Simulation summary

AlN (F-43m), -1% biaxial strain in the (111) plane by vdW-DF-C09 => volume 10.5 Å³ per atom; vs expt.: unstrained AlN (P63mc): volume 10.43 Å³/atom (diffraction)
Hg2SSe (P-4m2, tetragonal) by vdW-DF2 => volume 29.8 Å³ per atom
AgF6PdRb2 (Fm-3m, cubic) by PET-MAD-S 1.6 (machine-learned potential) => volume 16.2 Å³ per atom
As3In4P (R3m, rhombohedral) by PET-OMAD-S (machine-learned potential) => volume 27.5 Å³ per atom
AlBNP (P-6m2, hexagonal), -3% [11-20] uniaxial strain by PBE+D3(BJ) => volume 13.7 Å³ per atom
AlHf2Ni2 (P4/mbm, tetragonal), +0.8% equibiaxial strain in (001) by PET-MAD-S 1.6 (machine-learned potential) => volume 15.9 Å³ per atom
MgO2Zn (P-6m2, hexagonal), +0.8% [0001] uniaxial strain by PBEsol+D3(BJ) => volume 11.0 Å³ per atom
N3Ru2W (P-6m2, hexagonal) by DFT-PBEsol => volume 10.1 Å³ per atom
Ba3SrMo4O16 (P1) by DFT-PBEsol => volume 15.9 Å³ per atom
Al3Ga4P7 (R3m, rhombohedral) by PET-MAD-S 1.6 (machine-learned potential) => volume 20.4 Å³ per atom
rhombohedral BiFeO3 (R3c), +0.5% uniaxial strain along [11-20] by DFT-PBE (remark: not the ground state) => volume 12.4 Å³ per atom; vs expt.: unstrained BiFeO3 (R3c): volume 12.48 Å³/atom (diffraction)
ZrHfGeN (R3m) by DFT-PBEsol => volume 15.3 Å³ per atom
Sn2GeS3 (P-3m1) by DFT (LDA) => volume 21.4 Å³ per atom
SbSn2Ti2Y (P4mm, tetragonal), pressure: 2 GPa by DFT (LDA) => volume 22.8 Å³ per atom
C2CaO6Zn (R-3, rhombohedral) by PET-OMAD-S+D3(BJ) (machine-learned potential) => volume 10.5 Å³ per atom
CGeSn2 (R3m, rhombohedral), -1% equibiaxial strain in (10-10) by DFT (LDA) => volume 21.5 Å³ per atom